Computed values

[BEEF-vdW] elemental barium-I: bulk modulus B = 9 GPa; vs measured: bulk modulus 10.3 GPa (300 K)
[r2SCANh] rock-salt terbium(III) nitride: bulk modulus B = 174 GPa; vs measured: bulk modulus 176 GPa (high-pressure X-ray powder diffraction to 43 GPa)
[SCAN] Cs1 La1 O12 P4 (P21, monoclinic): mean atomic volume = 16.3 A^3/atom; vs measured: volume 16.23 Å³/atom (293 K, diffraction)
[vdW-DF-cx] Na1 O6 Sc1 Se2 (Pnma, orthorhombic): mean atomic volume = 14.2 A^3/atom; vs measured: volume 14.24 Å³/atom (298 K, diffraction)
[r2SCAN+D4] potassium metaborate (R-3c, rhombohedral): mean atomic volume = 14.0 A^3/atom; vs measured: volume 14.37 Å³/atom (diffraction)
[HSE06 with spin-orbit coupling] α-SnSe (Pnma), on the r2SCAN+rVV10 structure: computed direct band gap = 1.28 eV; vs measured: smallest direct gap 1.2 eV (orthorhombic, 300 K)
[vdW-DF3-opt2] CuFeS2 (I-42d): mean atomic volume = 17.5 A^3/atom; vs measured: volume 18.22 Å³/atom (diffraction)
[r2SCAN0] theta-Fe4Al13: enthalpy of formation = -0.09 eV per atom